Simulation summary

Compound & Space group & Case & Theory & Remark & Result & measured \\
\hline
CeHf$_3$Si$_4$ & Pm & +1% [100] uniaxial strain, lateral dimensions fixed & PBEsol & doubtful & DOS within ~0.2 eV of E$_F$ 0.677 states/eV per atom & - \\
CoFeRuSi & F$\bar{4}$3m & - & PBEsol & doubtful & DOS within ~0.2 eV of E$_F$ 0.516 states/eV per atom; spin polarisation near the Fermi level -37.02 % & - \\
MgNiO$_8$Sc$_4$ & F$\bar{4}$3m & - & PBEsol & - & ΔH$_f$ -3.01 eV/atom & - \\
GaN$_2$Sc & R$\bar{3}$m & (0001) biaxial strain, ε = -1% & PBE & - & static relative permittivity 48.4 & - \\
magnesium sulphide (MgS) & P6$_3$mc & - & WC & without LO-TO splitting & highest optical phonon frequency at Γ 396 1/cm & MgS (Fm-3m): highest zone-centre phonon = 240 cm⁻¹ (infrared spectroscopy) \\
CrN$_3$Ti$_2$ & P$\bar{3}$m1 & uniaxially strained by +4.5% along [0001] & PBEsol & - & computed band gap 0.00 eV & - \\
Au$_7$Pd & Fm$\bar{3}$m & - & PET-OMat-S (machine-learned potential) & without LO-TO splitting & highest optical phonon frequency at Γ 151 1/cm & - \\
CoFe$_2$Ni$_2$Pt$_3$ & Pmm2 & - & MACE-MPA-0 (machine-learned potential) & without LO-TO splitting & highest optical phonon frequency at Γ 233 1/cm & - \\
1T-titanium diselenide & - & - & PBE+rVV10L & - & DOS within ~0.2 eV of E$_F$ 0.310 states/eV per atom; average band velocity magnitude at E$_F$ 3.838 10⁵ m/s & - \\
AgCl$_2$Cu & P$\bar{4}$m2 & - & PBE+D3(BJ) & without LO-TO splitting & highest optical phonon frequency at Γ 245 1/cm & - \\
BiSbSe$_2$Te & R3m & (0001) biaxial strain, ε = -0.75% & LDA & - & V/N 28.0 Å^3/atom & - \\
C$_4$Si$_3$Sn & P$\bar{4}$3m & uniaxially strained by +1.6% along [111] & GFN1-xTB (tight binding) & - & strain-induced change in total energy 3.262 meV atom⁻¹; uniaxial stress (tension positive) 5.566 GPa & - \\
CaMnSe$_3$ & I4/m & - & PBEsol & not the ground state & computed band gap 0.00 eV & - \\
HfTiSSe3 & P3m1 & - & PBE+D3(BJ) & - & V/N 21.8 Å^3/atom & - \\
ClNZn$_2$ & P3m1 & (0001) biaxial strain, ε = -1% & PBE+D3(BJ) & - & lattice parameter a 3.409 angstrom; c lattice constant 6.495 angstrom; ρ 4.577 g cm⁻³; average nearest-neighbor distance ⟨d$_{NN}$⟩ 2.048 angstrom; minimum first-shell distance around N 1.883 angstrom; maximum first-shell N–neighbour separation r$_{max}$ 1.988 angstrom & - \\
vanadium diselenide (VSe$_2$) & - & 2D sheet, strained +1.5% along both in-plane axes & PBE & not the ground state & spin polarisation near the Fermi level -4.37 %; largest on-site spin moment 0.811 μ_B; strain-induced change in total energy 3.056 meV atom⁻¹; mean in-plane stress (σ$_{xx}$ + σ$_{yy}$)/2 (negative in compression) 1.011 N/m & - \\
Mn3Co2NiPb6 & Cmmm & - & LDA & doubtful: it includes the strain energy of another functional's geometry & ΔH$_f$ 0.30 eV/atom & - \\
Co$_9$Fe & Amm2 & at a pressure of 1.5 GPa & PET-OMat-S (machine-learned potential) & - & V/N 10.7 Å^3/atom & - \\
Hf$_3$Ni$_4$ & R$\bar{3}$ & - & PBE & - & computed band gap 0.00 eV & - \\
BP$_2$Sb & P$\bar{3}$m1 & - & PBE+D2 & - & DOS within ~0.2 eV of E$_F$ 0.279 states/eV per atom & - \\
Ba2AsVO6 & Amm2 & - & PBE & - & total DOS at the Fermi energy 0.267 states/eV per atom; spin polarisation near the Fermi level 84.87 % & - \\
IrNi3Si8 & R-3m & -2.4% biaxial strain in the (0001) plane & PBE & - & DOS within ~0.4 eV of E$_F$ 0.262 states/eV per atom; strain-induced change in total energy 13.09 meV atom⁻¹; ⟨σ$_∥$⟩ (tension positive) -5.951 GPa & - \\
InO$_3$Sc & Cm & - & PBE & doubtful & reciprocal of the direction-averaged inverse hole effective mass 2.671 mₑ & - \\
graphite (carbon) & P6$_3$/mmc & - & LDA & doubtful & lowest Γ-point phonon frequency excluding acoustic modes (imaginary reported as negative) 38.86 1/cm & - \\